With DFT (r2SCAN), we obtain for CoTiGe (F-43m, No. 216) a formation energy of -0.46 eV/atom.
With DFT (r2SCAN), we obtain for Tm2V61C60H3 (C2/m) a formation energy of -0.53 eV/atom.
Calculations on Bi4Te3Se3 (R3m) with r2SCAN+rVV10 yield a formation energy of -0.37 eV/atom.
Calculations on L12 Pt3Ga (Pm-3m) with DFT (r2SCAN) yield a formation energy of -0.46 eV/atom. In experiments on it, the formation enthalpy is -165 kJ/mol (powder, direct synthesis calorimetry at 1373 K).
With DFT (r2SCAN), we obtain for KNa3 (P63/mmc) a formation energy of 0.02 eV/atom.
Calculations on PtIr (C2/m, No. 12) with DFT (r2SCAN) yield a formation energy of 0.02 eV/atom.
Calculations on W3SnNa10S16 (I-4, No. 82) with DFT (r2SCAN) yield a formation energy of -1.02 eV/atom.
Calculations on GaZnCd2SbTe3 (Pmn21, No. 31) with r2SCAN+rVV10 yield a formation energy of -0.42 eV/atom.
Calculations on Al8Zn16La5Ba2Na (P4/mmm, No. 123) with r2SCAN+rVV10 yield a formation energy of -0.40 eV/atom.
With r2SCAN+rVV10, we obtain for CuNdCl4 (I41/a, No. 88) a formation energy of -2.02 eV/atom.
Calculations on Mg2Se3S (R-3, No. 148) with SCAN yield a formation energy of -1.00 eV/atom.
With DFT (r2SCAN), we obtain for Zr4SrSbN2 (Cmcm, No. 63) a formation energy of -1.32 eV/atom.
With r2SCAN+rVV10, we obtain for CdSnAsP (I212121) a formation energy of -0.17 eV/atom.
Calculations on Ge3As4 (P-43m) with hybrid DFT (HSE06) yield a formation energy of 0.00 eV/atom.
Calculations on Co8Ca3K2Ge8 (I4/mmm, No. 139) with r2SCAN+rVV10 yield a formation energy of -0.29 eV/atom.
With r2SCAN+U, we obtain for AlNi11Zn7GdO32 (Cm, No. 8) a formation energy of -1.26 eV/atom.